Calculated properties

* monoclinic Ga$_{3}$Ge$_{2}$InS$_{2}$ (C2): r2SCAN meta-GGA magnetic moment 0.00 Bohr magnetons per atom
* tetragonal C$_{2}$MgN$_{2}$Zr$_{3}$ (I4/mmm), (100) surface plane: r2SCAN meta-GGA work function φ 3.49 eV
* orthorhombic O$_{2}$Se (Pbcm): HSE06 hybrid DFT calculated direct band gap 5.14 eV
* orthorhombic TaTe$_{2}$ (Pnma): r²SCAN+D4 volume per atom 27.0 Å^3/atom; vs experimental value: TaTe2 (C2/m): volume 26.32 Å³/atom (diffraction)
* monoclinic As$_{4}$S$_{3}$Se$_{3}$ (Cm), temperature: 300, doping: 20: a constant relaxation time in r²SCAN with spin-orbit coupling n-type Seebeck coefficient S (CRTA, n = 10²⁰ cm⁻³, T = 300 K) -96 μV K⁻¹, thermopower at 300 K for hole doping of 10²⁰ cm⁻³ within the constant scattering time approximation 189 μV K⁻¹
* CaNb2O4 (Cmcm): r2SCAN meta-GGA shear elastic modulus 78 GPa, Young's modulus of elasticity 205 GPa
* Fe6Ga2N (Fm-3m): r2SCAN meta-GGA ρ$_{calc}$ 7.78 g/cm^3, energy above the convex hull of competing phases 140 meV atom⁻¹, energy of cohesion 4.34 eV/atom, density of states at the Fermi level 0.66 per eV per atom
* CaZn2N2 (P-3m1), (0001) surface: r2SCAN meta-GGA ionization potential (IP) 3.88 eV